Computed values

| Formula | Symmetry | Case | Method | Remark | Result | lab value |
|---|---|---|---|---|---|---|
| AuAlSe2 | I-42d | - | TASK | - | hole mass (harmonic mean over directions) 0.483 m_e | - |
| tetragonal MgGeP₂ | P4̄m2, No. 115 | uniaxially strained by -1% along [100] | HSE06 | - | volume 21.7 Å³/atom | - |
| trigonal Ni₂AuIn₂ | P3m1, No. 156 | - | PBEsol | - | phonon-limited resistivity at 300 K 9.7 μΩ cm | - |
| orthorhombic NiSi₂ | Cmce, No. 64 | - | GFN1-xTB (tight binding) | - | volume 14.8 Å³/atom | NiSi2 (Fm-3m): volume 13.17 Å³/atom (diffraction) |
| CsTaOBr4 | C2 | - | B3PW91 | - | calculated band gap 3.74 eV | - |
| zinc-blende GaAs | - | uniaxially strained by +1.2% along [111] | Tersoff (force field) | without LO-TO splitting | highest zone-center phonon frequency 347 cm-1 | unstrained GaAs (F-43m): highest zone-centre phonon 269 cm⁻¹ (far-infrared ellipsometry) |
| trigonal Pt₄S₂Se₅Te | P3m1, No. 156 | under biaxial strain of +1.5% in the (0001) plane | LDA | - | density of states within about 0.4 eV of the Fermi level 0.300 states/eV per atom | - |
| cubic HgO₂ | Pa3̄, No. 205 | at a pressure of 15 GPa | PBEsol | - | lowest optical phonon at the zone centre (negative if imaginary) -27.53 cm⁻¹ | - |
| tetragonal AgInS₂ | - | +1.5% shear deformation between [100] and [001] | CHGNet 0.3.0 (machine-learned potential) | without LO-TO splitting | highest zone-center phonon frequency 240 cm-1 | - |
| Ag2Ga2GeO6 | C2/m | at 9 GPa | PET-OMat-S (machine-learned potential) | without LO-TO splitting | highest zone-center phonon frequency 647 cm-1 | - |
| monoclinic PbZn₃S₂Se₂ | Pm, No. 6 | - | LDA | - | hole mass (harmonic mean over directions) 0.705 m_e | - |
| monoclinic HgSb₂Se₂Cl₂ | C2/m, No. 12 | +2.4% equibiaxial strain in (001), other strain components zero | PBEsol | doubtful | mean electronic relative permittivity 10.18; long-wavelength refractive index (mean over directions) 3.190 | - |
| tetragonal In₂AlP₂As | I4̄m2, No. 119 | under biaxial strain of -0.8% in the (001) plane | GFN1-xTB (tight binding) | - | energy relative to the unstrained cell 0.704 meV/atom; mean in-plane stress, positive in tension -0.570 GPa | - |
| Cs2Na3LiF6 | C2 | - | PBEsol | - | lowest optical phonon at the zone centre (negative if imaginary) 27.50 cm⁻¹; mean electronic relative permittivity 2.218; long-wavelength refractive index (mean over directions) 1.489 | - |
| RhCu2Mg3 | P4/mmm | - | r2SCAN | - | volume 15.1 Å³/atom | - |
| delafossite ScCuO₂ | R3̄m, No. 166 | under uniaxial strain of -2.4% in the [11̄00] direction, other dimensions fixed | r²SCAN+D3(BJ)-ATM | without LO-TO splitting | highest zone-center phonon frequency 722 cm-1 | - |
| monoclinic Ti₄AlSn | C2/m, No. 12 | - | PET-OMAD-S (machine-learned potential) | - | shear modulus (Hill average) 61.80 GPa; Young's modulus (Hill average) 156.5 GPa; Poisson's ratio (Hill average) 0.266; longitudinal speed of sound in a polycrystal 5.957 km/s; transverse speed of sound in a polycrystal 3.363 km/s; elastic Debye temperature 432.5 K | - |
| orthorhombic HfZrNi₄B₄ | Cmmm, No. 65 | +2.4% shear deformation between [001] and [010] | optB88-vdW | - | density of states within about 0.2 eV of the Fermi level 0.551 states/eV per atom | - |
| tetragonal Ba₃Bi₂O₅Se | P4/mmm, No. 123 | lattice parameters set to Ba₃In₂O₅Se values | SevenNet-0 (machine-learned potential) | without LO-TO splitting | highest zone-center phonon frequency 546 cm-1 | - |
| LaIrGe3 | I4mm | - | optB88-vdW | - | volume 21.0 Å³/atom | - |
| cubic Sr₄As | Pm3̄m, No. 221 | - | LAK | doubtful: the average over energy may be far from the value at the Fermi level itself, and can even change the other way | density of states within about 0.2 eV of the Fermi level 1.242 states/eV per atom | - |
| monoclinic ScNbO₄ | C2/c, No. 15 | - | MN12-SX | - | calculated band gap 5.17 eV | ScNbO4 (P2/c): optical gap 4.8 eV (from a fit with excitons, not a Tauc plot, at room temperature, by diffuse reflectance, on a powder) |
| rhombohedral LaNiAl₄Ge₂ | R3̄m, No. 166 | - | PBEsol | - | density of states within about 0.2 eV of the Fermi level 0.234 states/eV per atom; shear modulus (Hill average) 53.98 GPa; Young's modulus (Hill average) 134.9 GPa; elastic constant C11 169.2 GPa; elastic constant C12 52.60 GPa; elastic constant C13 50.35 GPa | - |
| monoclinic Lu₂Sn₂O₇ | C2/m, No. 12 | - | r2SCAN | without LO-TO splitting | highest zone-center phonon frequency 906 cm-1 | - |
| monoclinic HfTi₂GeO₈ | P2/m, No. 10 | - | PBEsol | - | bulk modulus 228 GPa | - |
| rhombohedral ZnSiN₂ | R3̄m, No. 166 | - | mBEEF | - | calculated smallest direct gap 3.485 eV | - |
| tetragonal MgMo₂Si₂ | P4/mbm, No. 127 | - | PBEsol | - | lattice constant a 6.601 Å; lattice constant c 3.299 Å; density 6.293 g/cm³; mean distance to the nearest neighbour 2.494 Å | - |
| rhombohedral In₂Al₅P₃Bi₄ | R3m, No. 160 | - | r²SCAN50 | - | volume 27.3 Å³/atom | - |
| cubic ScAgCuGa | F4̄3m, No. 216 | - | BEEF-vdW | - | volume 16.9 Å³/atom | - |
| trigonal MgCd₂Zn₅Se₈ | P3m1, No. 156 | - | PET-OMat-S+D3(BJ) (machine-learned potential) | without LO-TO splitting | highest zone-center phonon frequency 322 cm-1 | - |
| rhombohedral Hg₇S₂Se₂Te₃ | R3m, No. 160 | - | PET-OMat-S (machine-learned potential) | without LO-TO splitting | highest zone-center phonon frequency 227 cm-1 | - |
| AlBN2 | P3m1 | at 2.5 GPa | TPSS | - | volume 8.2 Å³/atom | - |